Computed values

Within AM05, Ti2TaNbSi2Ge2 (space group Pmm2) (2 + 2 superlattice) is found to have an E_form of -0.43 eV/atom.
Within PBE+D3(BJ), MoVS2Se2 (space group P3m1) is found to have an average volume per atom of 18.1 Å³ per atom.
Within DFT-r2SCAN, VWO4 (space group Pnc2) is found to have an E_form of -2.40 eV/atom.
Ni2Co2SiGe3 (space group P1) (2 + 2 superlattice) was studied in vdW-DF-cx, where its average volume per atom equals 12.9 Å³ per atom.
Within SCAN, a sheet of CdCl2 is found to have an ionisation energy of 8.40 eV.
Within SCAN, ordered PdSi0.25Ge0.75 (space group Pm) (remark: doubtful: it includes the strain energy of another functional's geometry) is found to have an E_form of -0.54 eV/atom.
Within PBE+D3(BJ), NbSSe (space group Cm) is found to have an average bond length from Nb to its 6 closest atoms of 2.530 Å.
Within DFT-PBEsol, AgCoBa2As2 (space group Pmm2) is found to have an E_form of -0.61 eV/atom.
Within WC, PtNiPdFe (space group P4/mmm) (2 + 2 superlattice) (remark: doubtful: it includes the strain energy of another functional's geometry) is found to have an E_form of -0.11 eV/atom.
SnNi (space group P6_3/mmc) was studied in DFT-r2SCAN, where its E_form equals -0.21 eV/atom. Measurements on SnNi (phase not stated) find a formation enthalpy of -62.7 kJ/mol (298 K).
Within AM05, TaNbCS (space group Imm2) is found to have a calculated bandgap of 0.00 eV.
ZrWN2 (space group P-6m2) was studied in revTPSS, where its density of states N(E) averaged over approximately E_F ± 0.4 eV equals 0.186 states/eV per atom.
Ni3Mo (space group Pmmn) was studied in DFT (LDA), where its average volume per atom equals 11.1 Å³ per atom. Experimentally, it has a volume of 11.90 Å³/atom (diffraction).
Within DFT-PBE, ordered Ta1.5Nb1.5Sb (space group R32) (1 + 1 superlattice) is found to have a D_calc of 11.92 g/cm3, a mean nearest-neighbour distance of 2.724 Å, an a-axis lattice constant of 7.486 Å, a lattice constant c of 9.170 Å, an average bond length from Nb to its 14 closest atoms of 3.077 Å and an average bond length from Ta to its 14 closest atoms of 3.075 Å.
Zn2Cd2S3Te (space group Pmm2) was studied in PBE+D3(BJ), where its directional harmonic mean hole mass ⟨1/m_h*⟩⁻¹ equals 0.520 m_0.
TiZrSe2S2 (space group P3m1) (4 + 4 superlattice) was studied in PBE+D3(BJ), where its D_calc equals 4.734 g/cm3, its mean nearest-neighbour distance equals 2.552 Å, its a-axis lattice constant equals 3.556 Å, its lattice constant c equals 23.13 Å, its average bond length from S to its 3 closest atoms equals 2.499 Å and its average bond length from Se to its 3 closest atoms equals 2.606 Å.
AgPtMo2 (space group Pmm2) was studied in PW91, where its density of states N(E) averaged over approximately E_F ± 0.4 eV equals 0.683 states/eV per atom.
VSnS4 (space group P2/m) was studied in DFT-r2SCAN, where its density of states N(E) averaged over approximately E_F ± 0.4 eV equals 0.453 states/eV per atom, its spin polarisation near the Fermi level equals 69.48 % and its maximum local spin moment equals 1.197 μB.
Within DFT (LDA), a 2D sheet of ScSbSeTe2 (two layers, turned 180°, Se over a deeper Te) (remark: doubtful) is found to have a CBM depth below vacuum of 5.56 eV.
A 2D sheet of NbS2 (niobium disulfide) (two layers, parallel, S over a hollow) was studied in vdW-DF-cx, where its calculated bandgap equals 0.00 eV.
CaLaPbSn5 (space group Pmm2) (3 + 3 superlattice) was studied in DFT-PBE (remark: doubtful: it includes the strain energy of another functional's geometry), where its E_form equals -0.45 eV/atom.
Within vdW-DF-C09, a 2D sheet of WSeTe (remark: doubtful) is found to have a CBM depth below vacuum of 4.08 eV.
ordered Al0.5Ga0.5N (space group Pmm2) (3 + 3 superlattice) was studied in DFT-PBE, where its D_calc equals 4.623 g/cm3, its mean nearest-neighbour distance equals 1.922 Å, its a-axis lattice constant equals 3.163 Å, its b equals 9.498 Å, its lattice constant c equals 4.473 Å and its average bond length from Al to its 4 closest atoms equals 1.914 Å.
Within DFT-PBE, InNiCuSb (space group P2_1) (2 + 2 superlattice) is found to have a D_calc of 8.286 g/cm3, a mean nearest-neighbour distance of 2.589 Å, an a-axis lattice constant of 6.720 Å, a b of 5.164 Å, a lattice constant c of 8.330 Å and a conventional unit-cell parameter β of 95.65 deg.
A 2D sheet of HfSTe (two layers, parallel, Te over S) was studied in PBE+D3(BJ), where its a-axis lattice constant equals 3.750 Å, its mean nearest-neighbour distance equals 2.653 Å, its z_max − z_min of the atomic positions equals 10.11 Å and its center-to-center interlayer distance equals 6.875 Å.
Within PET-OMat-S+D3(BJ) (machine-learned potential), a 2D sheet of PtSSe (two layers, parallel, Se over Se) is found to have an interlayer binding energy E_b of the two sheets of 0.613 J/m2.
Within r²SCAN+rVV10, a 2D sheet of MoSTe (two layers, parallel, Te over S) is found to have an interlayer binding energy E_b of the two sheets of 0.227 J/m2.
A sheet of TaSTe (two layers, parallel, S over S) was studied in PW91, where its density of states N(E) averaged over approximately E_F ± 0.2 eV equals 0.709 states/eV per atom.
Within DFT-PBEsol, Sr2SeSO6 (space group Pm) (1 + 1 superlattice) (remark: doubtful) is found to have an effective mass of electrons of 0.89 m_0.
A sheet of CuAl2S4 (two layers, turned 180°, S over S) was studied in r²SCAN+D3(BJ) (remark: doubtful), where its work function Φ equals 6.85 eV.
Within DFT-r2SCAN, Ti2CdZnC2Se2 (space group Pmm2) (2 + 2 superlattice) is found to have a density of states N(E) averaged over approximately E_F ± 0.4 eV of 0.106 states/eV per atom.
YRbF4 (space group R-3m) was studied in DFT-PBE (remark: doubtful: it includes the strain energy of another functional's geometry), where its E_form equals -3.72 eV/atom.